First-principles data

r2SCAN run on Na2PbCdCl6 (R3), +0.5% uniaxial strain along [1-100] finished: lattice constant a = 7.013 Å, lattice constant c = 18.82 Å, density = 3.605 g/cm³, mean distance to the nearest neighbour = 2.691 Å, shortest distance from Na to its first shell of neighbours = 2.734 Å, longest distance from Na to its first shell of neighbours = 2.874 Å
PBEsol run on Y2CuAgC (P4/mmm) finished: elastic constant C33 = 222.0 GPa, elastic constant C44 = 35.37 GPa, Poisson's ratio (Hill average) = 0.305, longitudinal speed of sound in a polycrystal = 4.985 km/s, transverse speed of sound in a polycrystal = 2.639 km/s, elastic Debye temperature = 333.2 K
MACE-MPA-0 (machine-learned potential) run on ZrCu4Sn (F-43m) finished: formation energy = -0.09 eV per atom
LDA run on TiMoAgAl (Pmmm) finished: density of states within about 0.2 eV of the Fermi level = 0.545 states/eV per atom, mean Fermi velocity = 3.190 10⁵ m/s
PBEsol run on CsRb2MgBr5 (Immm), +0.75% biaxial strain in the (100) plane finished: energy relative to the unstrained cell = 0.460 meV/atom, mean in-plane stress, positive in tension = 0.267 GPa
PBEsol run on Ti3Nb3Pt2 (Pmm2) finished: elastic Debye temperature = 401.0 K
HISS run on TaMo5 (C2/m) finished: computed band gap = 0.00 eV
r2SCAN run on CsAgSe (P4/nmm) finished: electron effective mass = 0.21 electron masses
MACE-MPA-0 (machine-learned potential) run on FeCo4Ge3 (P4/mmm) finished: volume = 11.8 Å³ per atom
HSE06 run on Ti6Zn4AlCd (C2/m) finished: density of states within about 0.4 eV of the Fermi level = 0.404 states/eV per atom, spin polarisation near the Fermi level = 12.06 %, largest spin moment on one atom = 0.912 μB
HSE06 run on NaPS2 (C2/c), on the lattice of NaAsS2 finished: computed band gap = 1.73 eV
r2SCAN run on Ir2In2B (Immm), at 4.5 GPa (remark: without LO-TO splitting) finished: highest zone-center phonon = 634 cm⁻¹
LDA+U run on YVS4 (P-1) finished: volume = 22.8 Å³ per atom
HSE06 run on In3GaAs3Sb (Pmm2) (remark: without LO-TO splitting) finished: highest zone-center phonon = 241 cm⁻¹
GFN1-xTB (tight binding) run on Ga5P3As2 (Cm), at 2 GPa finished: volume = 22.3 Å³ per atom
SevenNet-l3i5 (machine-learned potential) run on AuIn2 (I4/mcm) (remark: doubtful: it relaxed to a cell whose proportions differ from the given one's by over 8%) finished: volume = 23.6 Å³ per atom; vs measured: AuIn2 (Fm-3m): volume = 22.91 Å³/atom (diffraction)
PBEsol run on ZnIr2Se4 (Fd-3m) (remark: without LO-TO splitting) finished: highest zone-center phonon = 256 cm⁻¹
PBEsol run on YPt2Cu (P4/mmm) finished: lowest optical phonon at the zone centre (negative if imaginary) = 110.6 cm⁻¹, resistivity from phonons at 300 K (in the basal plane) = 8.767 μΩ cm, resistivity from phonons at 300 K (along c) = 6.237 μΩ cm, electron-phonon coupling constant λ = 0.089, electrons' mean free path at 300 K = 42.95 nm
SOGGA run on TiNb4 (Fmmm) finished: volume = 17.1 Å³ per atom
HSE06 run on InSiCN (P3m1) finished: electron effective mass = 0.25 electron masses
AM05 run on Cr2MoCo (Fm-3m) (remark: doubtful) finished: magnetic moment = 0.74 μB per atom
MACE-MPA-0 (machine-learned potential) run on In3GaP3As (Amm2) finished: lowest optical phonon at the zone centre (negative if imaginary) = 53.02 cm⁻¹
HSE06 run on Ga5P2AsSb2 (I-4m2), on the lattice of In5P2AsSb2 finished: computed band gap = 0.00 eV
PET-MAD-S 1.6 (machine-learned potential) run on Cr6S (P-31m) finished: bulk modulus = 206 GPa